First-principles data

| compound | symmetry | case | functional | result | lab value |
|---|---|---|---|---|---|
| barium lead zirconium oxide BaPbZr2O6 | No. 121 | - | r2SCAN | density 7.137 g/cc; mean distance to the closest neighbouring atom 2.229 Å; lattice constant a 5.870 Å; lattice parameter c 8.413 Å; average nearest-neighbor distance at the 8-coordinate Ba site 2.861 Å | - |
| Cu3Au-type PtNi3 | - | - | PBEsol | density 13.20 g/cc; mean distance to the closest neighbouring atom 2.546 Å; lattice constant a 3.601 Å; average nearest-neighbor distance at the 12-coordinate Ni site 2.546 Å | a = 3.646 Å (295 K) |
| CdHgSSe | No. 156 | - | PBEsol | density 6.550 g/cc; mean distance to the closest neighbouring atom 2.563 Å; lattice constant a 4.238 Å; lattice parameter c 6.912 Å; average nearest-neighbor distance at the 4-coordinate Hg site 2.593 Å | - |
| AlB3N2As2 | No. 156 | - | r2SCAN+rVV10 | density 4.112 g/cc; mean distance to the closest neighbouring atom 1.870 Å; lattice constant a 3.100 Å; lattice parameter c 11.51 Å; average nearest-neighbor distance at the 3-coordinate Al site 1.814 Å | - |
| Zr4CN3 | No. 47 | - | PBEsol | density 7.230 g/cc; mean distance to the closest neighbouring atom 2.282 Å; lattice constant a 3.242 Å; b-axis length 4.577 Å; lattice parameter c 6.484 Å; average nearest-neighbor distance at the 6-coordinate Zr site 2.291 Å | - |
| SiC | No. 44 | - | PBEsol | density 3.153 g/cc; mean distance to the closest neighbouring atom 1.847 Å; lattice constant a 3.019 Å; b-axis length 3.093 Å; lattice parameter c 22.62 Å; average nearest-neighbor distance at the 4-coordinate C site 1.853 Å | SiC (α, P63mc): density 3.2 g/cm³ (ceramic, sintered) |
| tungsten phosphide W2P | No. 141 | - | PBE | density 13.92 g/cc; mean distance to the closest neighbouring atom 2.447 Å; lattice constant a 4.812 Å; lattice parameter c 8.215 Å; average nearest-neighbor distance at the 5-coordinate W site 2.547 Å | - |
| ordered In0.5Ga0.5Bi | No. 160 | - | LDA | density 7.489 g/cc; mean distance to the closest neighbouring atom 2.748 Å; lattice constant a 4.549 Å; lattice parameter c 22.36 Å; average nearest-neighbor distance at the 4-coordinate Bi site 2.791 Å | - |
| ordered Hg0.25Zn0.75Te | No. 8 | - | PBEsol | density 6.421 g/cc; mean distance to the closest neighbouring atom 2.646 Å; lattice constant a 16.17 Å; b-axis length 4.344 Å; lattice parameter c 7.535 Å; β (conventional cell) 117.6 degrees | - |
| BaSrTiZrO6 | No. 47 | - | PBEsol | density 5.773 g/cc; mean distance to the closest neighbouring atom 2.156 Å; lattice constant a 4.067 Å; b-axis length 5.702 Å; lattice parameter c 5.707 Å; average nearest-neighbor distance at the 6-coordinate Ti site 1.979 Å | - |
| 1T-TiSe2 | No. 164 | - | PBE+D3(BJ) | density 5.551 g/cc; mean distance to the closest neighbouring atom 2.540 Å; lattice constant a 3.482 Å; lattice parameter c 5.862 Å; average nearest-neighbor distance at the 6-coordinate Ti site 2.540 Å | density 5.26 g/cm³ (hexagonal), a = 3.548, c = 5.998 Å (CdI2 type) |
| V3Nb3CN5 | Cm | - | PBEsol | density 7.467 g/cc; mean distance to the closest neighbouring atom 2.087 Å; lattice constant a 11.67 Å; b-axis length 2.887 Å; lattice parameter c 7.291 Å; β (conventional cell) 111.6 degrees | - |
| ordered Cd0.5Zn0.5O | No. 115 | - | PBE | density 5.981 g/cc; mean distance to the closest neighbouring atom 2.069 Å; lattice constant a 3.424 Å; lattice parameter c 4.968 Å; average nearest-neighbor distance at the 4-coordinate Cd site 2.221 Å | - |
| TiMoS4 | P-6m2 | - | rev-vdW-DF2 | density 4.102 g/cc; mean distance to the closest neighbouring atom 2.419 Å; lattice constant a 3.238 Å; lattice parameter c 12.13 Å; average nearest-neighbor distance at the 3-coordinate S site 2.419 Å | - |
| In2BAlN4 | No. 6 | - | PBEsol | density 5.766 g/cc; mean distance to the closest neighbouring atom 1.786 Å; lattice constant a 5.283 Å; b-axis length 3.226 Å; lattice parameter c 5.466 Å; β (conventional cell) 90.95 degrees | - |
| zirconium tantalum tungsten carbide ZrTaWC3 | No. 164 | P-3m1 site ordering, fraction of unlike pairs = 33% | PBEsol | density 12.18 g/cc; mean distance to the closest neighbouring atom 2.216 Å; lattice constant a 3.163 Å; lattice parameter c 15.49 Å | - |